Calculated properties

## tetragonal Co4Pd [I4/mmm, #139], biaxially strained by -0.75% in the (100) plane
PET-OMat-S (machine-learned potential) results
volume: 11.7 A^3/atom

## C19Cr2Fe3O19Sb2 [P-1], -3% uniaxial strain along [010]
r2SCAN+rVV10 results
volume: 15.0 A^3/atom
lab value: unstrained C19Cr2Fe3O19Sb2 (P-1): volume = 16.67 Å³/atom (293 K, diffraction)

## monoclinic TiMo3W2PtIr [Pm, #6]
HSE06 hybrid DFT results
volume: 15.3 A^3/atom

## tetragonal InAl4N2P3 [I-4m2, #119]
r2SCAN meta-GGA results
volume: 16.5 A^3/atom

## trigonal HgSiSe [P3m1, #156], at 3 GPa
MS-PBEl results
volume: 21.1 A^3/atom

## tetragonal ordered SrZn2Sn0.25Ge0.25Si1.5 [I-42m, #121], at 7.5 GPa
DFT (PBEsol) results
volume: 17.8 A^3/atom

## tetragonal FeCoNi4Zn2C2 [I4/mmm, #139]
r2SCAN meta-GGA results
volume: 10.3 A^3/atom

## orthorhombic TiHf5NiPt [Pmm2, #25]
r2SCAN meta-GGA results
volume: 18.5 A^3/atom

## orthorhombic Co2Fe5Pd [Imm2, #44]
DFT (PBEsol) results
volume: 11.6 A^3/atom

## monoclinic HfS3 [P21/m, #11], +1% axial strain in the [010] direction
PET-MAD-S 1.6+D3(BJ) (machine-learned potential) results
volume: 20.4 A^3/atom

## hexagonal Zr6IrSb2 [P-62m, #189], biaxially strained by +2.4% in the (0001) plane
DFT (PBEsol) results
volume: 21.8 A^3/atom

## orthorhombic NbPdSi [Pnma, #62], biaxially strained by +1% in the (001) plane
DFT (PBEsol) results
volume: 15.0 A^3/atom